Simulation summary

Within PBEsol, Fr3AtI2Br3Cl3 in Cm, monoclinic is found to have an average electron effective mass of 0.64 m_e.
Within r²SCAN, In3TiN4 in Pm, monoclinic is found to have an atomic volume of 15 Å3/atom.
Rb6OTe2 in P-3m1, trigonal was studied in PBEsol, where its E_form equals -1.0 eV/atom.
Within r²SCAN, Sc3As2 in R-3m is found to have a lowest q = 0 optical phonon frequency ν_opt (minus sign if imaginary) of 98.30 cm^-1.
Ba2H2BrCl3 in Pm, monoclinic was studied in PET-OMat-S (machine-learned potential), where its atomic volume equals 27 Å3/atom.
Within r²SCAN, CdGeAs2 in C2, monoclinic is found to have a near-Fermi-level density of states (DOS, window half-width ≈ 0.4 eV) of 0.171 states/eV per atom and a frequency of the highest optical mode at Γ in the computed cell of 271.6 cm^-1.
In2Zn2CdO6 in R3m, rhombohedral (under 2.5 GPa pressure) was studied in PBEsol, where its calculated bandgap energy equals 0.4 eV.
Li2CdSnBr6 in R3 was studied in HSE06, where its calculated smallest direct gap equals 3.484 eV.
Within r²SCAN, vacancy-ordered double perovskite ZrCs2Br6 (cell parameters taken from Rb2ZrBr6) is found to have a static dielectric constant ε0 of 6.
CuSiO3 in Pmma, orthorhombic (under biaxial strain of -0.5% in the (001) plane) was studied in r2SCAN+D3(BJ) (remark: not the ground state), where its atomic volume equals 11 Å3/atom. Experimentally, unstrained CuSiO3 (R-3) has a volume of 15.50 Å³/atom (diffraction).
Ag5W in R32, rhombohedral was studied in HSE06, where its calculated bandgap energy equals 0.0 eV.
Cd4ZnBeTe6 in Cm, monoclinic was studied in PET-OMAD-S (machine-learned potential), where its E_form equals -0.4 eV/atom.
Within HSE06, CuNi3Co2 in P4/mmm, tetragonal is found to have a calculated bandgap energy of 0.0 eV.
Within vdW-DF-cx, MoMgO4 in Cmcm, orthorhombic is found to have a directionally averaged hole effective mass (harmonic mean) of 1.422 m_e.
MgHfPtZn in F-43m (-0.75% biaxial strain in the (001) plane) was studied in HSE06 (remark: without LO-TO splitting), where its top zone-centre optical mode equals 274 cm^-1.
TiO2 in Pna21, orthorhombic (+1% [010] uniaxial strain) was studied in PBEsol, where its atomic volume equals 24 Å3/atom. As measured, unstrained TiO2 (P42/mnm) has a volume of 10.41 Å³/atom (diffraction).